Computed values

With r²SCAN, we obtain for orthorhombic La2NCl3 [Ibam, No. 72] a La-site Vzz of -10.9 ×10²¹ V/m², an asymmetry parameter of the electric field gradient at La of 0.61, an absolute value of eQV_zz/h at the lanthanum nucleus of 54.2 MHz, a position of the highest-frequency peak in the lanthanum NQR spectrum of 11.2 MHz, a N-site Vzz of -0.68 ×10²¹ V/m² and an asymmetry parameter of the electric field gradient at N of 0.07.
Calculations on hexagonal TiPt3 [P63/mmc, No. 194] with r²SCAN yield a Ti-site Vzz of -1.67 ×10²¹ V/m², an asymmetry parameter of the electric field gradient at Ti of 0.00, an absolute value of eQV_zz/h at the titanium nucleus of 9.95 MHz and a position of the highest-frequency peak in the titanium NQR spectrum of 2.13 MHz.
Calculations on tetragonal AgAu6Zn4 [I-42m, No. 121] with r²SCAN yield an Ag-site Vzz of 4.79 ×10²¹ V/m², an asymmetry parameter of the electric field gradient at Ag of 0.00, a Zn-site Vzz of 3.35 ×10²¹ V/m², an asymmetry parameter of the electric field gradient at Zn of 0.20, an absolute value of eQV_zz/h at the zinc nucleus of 9.89 MHz and a position of the highest-frequency peak in the zinc NQR spectrum of 2.94 MHz.
Calculations on SnGeSe4 [P-42c] with r2SCAN+rVV10 yield a Se-site Vzz of -41.4 ×10²¹ V/m² and an asymmetry parameter of the electric field gradient at Se of 0.40.
With r²SCAN, we obtain for monoclinic KAcTe2O8 [C2/m, No. 12] a K-site Vzz of 1.98 ×10²¹ V/m², an asymmetry parameter of the electric field gradient at K of 0.73, an absolute value of eQV_zz/h at the potassium nucleus of 2.88 MHz, a position of the highest-frequency peak in the potassium NQR spectrum of 1.57 MHz, an Ac-site Vzz of 17.5 ×10²¹ V/m² and an asymmetry parameter of the electric field gradient at Ac of 0.27.
With r²SCAN, we obtain for inverse spinel MgGa2O4 [P4122, No. 91] a Mg-site Vzz of -0.21 ×10²¹ V/m², an asymmetry parameter of the electric field gradient at Mg of 0.80, an absolute value of eQV_zz/h at the magnesium nucleus of 0.989 MHz and a position of the highest-frequency peak in the magnesium NQR spectrum of 0.270 MHz.
Calculations on rhombohedral Ra2EuBiO6 [R-3, No. 148] with r²SCAN yield an O-site Vzz of 8.31 ×10²¹ V/m², an asymmetry parameter of the electric field gradient at O of 0.03, an absolute value of eQV_zz/h at the oxygen nucleus of 5.14 MHz and a position of the highest-frequency peak in the oxygen NQR spectrum of 1.54 MHz.
With r2SCAN+rVV10, we obtain for Ge2AsTe6 [C2/c] a Ge-site Vzz of -1.24 ×10²¹ V/m², an asymmetry parameter of the electric field gradient at Ge of 0.37, an absolute value of eQV_zz/h at the germanium nucleus of 5.89 MHz, a position of the highest-frequency peak in the germanium NQR spectrum of 0.971 MHz, an As-site Vzz of -4.59 ×10²¹ V/m² and an asymmetry parameter of the electric field gradient at As of 0.99.
Calculations on orthorhombic CsZnSbTe3 [Cmcm, No. 63] with r2SCAN+rVV10 yield a Cs-site Vzz of 4.84 ×10²¹ V/m², an asymmetry parameter of the electric field gradient at Cs of 0.16, an absolute value of eQV_zz/h at the cesium nucleus of 0.402 MHz, a position of the highest-frequency peak in the cesium NQR spectrum of 0.086 MHz, a Zn-site Vzz of -2.40 ×10²¹ V/m² and an asymmetry parameter of the electric field gradient at Zn of 0.30.
With r²SCAN, we obtain for rhombohedral Li4Cd2Sn [R-3m, No. 166] a Cd-site Vzz of -1.46 ×10²¹ V/m², an asymmetry parameter of the electric field gradient at Cd of 0.00, a Sn-site Vzz of 4.46 ×10²¹ V/m² and an asymmetry parameter of the electric field gradient at Sn of 0.00.
Calculations on hexagonal Zr5Zn3In [P63/mcm, No. 193] with r²SCAN yield a Zn-site Vzz of 4.92 ×10²¹ V/m², an asymmetry parameter of the electric field gradient at Zn of 0.63, an absolute value of eQV_zz/h at the zinc nucleus of 14.5 MHz, a position of the highest-frequency peak in the zinc NQR spectrum of 4.08 MHz, an In-site Vzz of 4.36 ×10²¹ V/m² and an asymmetry parameter of the electric field gradient at In of 0.00.
Calculations on orthorhombic U2CoC2H [Immm, No. 71] with r²SCAN yield a H-site Vzz of 0.18 ×10²¹ V/m², an asymmetry parameter of the electric field gradient at H of 0.01, an absolute value of eQV_zz/h at the hydrogen nucleus of 0.013 MHz and a position of the highest-frequency peak in the hydrogen NQR spectrum of 0.010 MHz.
Calculations on monoclinic Mg2PtGe [P21/m, No. 11] with r²SCAN yield a Ge-site Vzz of 8.99 ×10²¹ V/m², an asymmetry parameter of the electric field gradient at Ge of 0.30, an absolute value of eQV_zz/h at the germanium nucleus of 42.6 MHz and a position of the highest-frequency peak in the germanium NQR spectrum of 7.05 MHz.
With r²SCAN, we obtain for RbLaBe2F8 [R-3] a Rb-site Vzz of 3.04 ×10²¹ V/m², an asymmetry parameter of the electric field gradient at Rb of 0.00, an absolute value of eQV_zz/h at the rubidium nucleus of 9.80 MHz, a position of the highest-frequency peak in the rubidium NQR spectrum of 4.90 MHz, a La-site Vzz of -0.29 ×10²¹ V/m² and an asymmetry parameter of the electric field gradient at La of 0.00.
Calculations on monoclinic SrSbF [P21/m, No. 11] with r2SCAN+rVV10 yield a Sr-site Vzz of 0.79 ×10²¹ V/m², an asymmetry parameter of the electric field gradient at Sr of 0.65, an absolute value of eQV_zz/h at the strontium nucleus of 5.85 MHz, a position of the highest-frequency peak in the strontium NQR spectrum of 0.941 MHz, a Sb-site Vzz of -46.6 ×10²¹ V/m² and an asymmetry parameter of the electric field gradient at Sb of 0.10.
Calculations on rhombohedral EuRh3Ge7 [R-3c, No. 167] with r²SCAN yield a Eu-site Vzz of 2.89 ×10²¹ V/m², an asymmetry parameter of the electric field gradient at Eu of 0.00, an absolute value of eQV_zz/h at the europium nucleus of 63.1 MHz, a position of the highest-frequency peak in the europium NQR spectrum of 18.9 MHz, a Rh-site Vzz of -4.06 ×10²¹ V/m² and an asymmetry parameter of the electric field gradient at Rh of 0.64.
With r2SCAN+U, we obtain for CeCl2F [C2/c] a Cl-site Vzz of -5.82 ×10²¹ V/m², an asymmetry parameter of the electric field gradient at Cl of 0.56, an absolute value of eQV_zz/h at the chlorine nucleus of 11.5 MHz, a position of the highest-frequency peak in the chlorine NQR spectrum of 6.04 MHz, a F-site Vzz of 4.90 ×10²¹ V/m² and an asymmetry parameter of the electric field gradient at F of 0.34.
With r2SCAN+rVV10, we obtain for orthorhombic V2O5 [Cmcm, No. 63] a V-site Vzz of 0.46 ×10²¹ V/m², an asymmetry parameter of the electric field gradient at V of 0.28, an absolute value of eQV_zz/h at the vanadium nucleus of 0.579 MHz and a position of the highest-frequency peak in the vanadium NQR spectrum of 0.123 MHz. Experimentally, V2O5 (Pmmn) has a field gradient asymmetry of 0.04 (for V, by nuclear magnetic resonance, on a single crystal) and a quadrupole coupling of 0.805 MHz (for V, for ⁵¹V, by nuclear magnetic resonance, on a single crystal).
With r²SCAN, we obtain for monoclinic Ba3Th2PuN6 [C2/m, No. 12] a Th-site Vzz of 45.9 ×10²¹ V/m², an asymmetry parameter of the electric field gradient at Th of 0.02, an absolute value of eQV_zz/h at the thorium nucleus of 3450 MHz and a position of the highest-frequency peak in the thorium NQR spectrum of 1035 MHz.
With r2SCAN+rVV10, we obtain for rhombohedral LaHf4Se8 [R-3m, No. 166] a La-site Vzz of -4.18 ×10²¹ V/m², an asymmetry parameter of the electric field gradient at La of 0.00, an absolute value of eQV_zz/h at the lanthanum nucleus of 20.8 MHz and a position of the highest-frequency peak in the lanthanum NQR spectrum of 4.46 MHz.
With r²SCAN, we obtain for monoclinic Au7Sn2Ge2 [C2/m, No. 12] a Sn-site Vzz of -5.72 ×10²¹ V/m², an asymmetry parameter of the electric field gradient at Sn of 0.74, a Ge-site Vzz of 5.96 ×10²¹ V/m², an asymmetry parameter of the electric field gradient at Ge of 0.62, an absolute value of eQV_zz/h at the germanium nucleus of 28.3 MHz and a position of the highest-frequency peak in the germanium NQR spectrum of 4.56 MHz.
With r2SCAN+rVV10, we obtain for orthorhombic Sr3InAs3 [Pnma, No. 62] an In-site Vzz of -2.43 ×10²¹ V/m², an asymmetry parameter of the electric field gradient at In of 0.87, an absolute value of eQV_zz/h at the indium nucleus of 45.3 MHz and a position of the highest-frequency peak in the indium NQR spectrum of 7.07 MHz.
With r2SCAN+rVV10, we obtain for orthorhombic RaCeCuS3 [Cmcm, No. 63] a Ra-site Vzz of -6.15 ×10²¹ V/m², an asymmetry parameter of the electric field gradient at Ra of 0.25, a Cu-site Vzz of -1.93 ×10²¹ V/m², an asymmetry parameter of the electric field gradient at Cu of 0.07, an absolute value of eQV_zz/h at the copper nucleus of 10.3 MHz and a position of the highest-frequency peak in the copper NQR spectrum of 5.13 MHz.
With r²SCAN, we obtain for tetragonal PdAgAuAl [P4mm, No. 99] an Al-site Vzz of 0.12 ×10²¹ V/m², an asymmetry parameter of the electric field gradient at Al of 0.00, an absolute value of eQV_zz/h at the aluminum nucleus of 0.417 MHz and a position of the highest-frequency peak in the aluminum NQR spectrum of 0.125 MHz.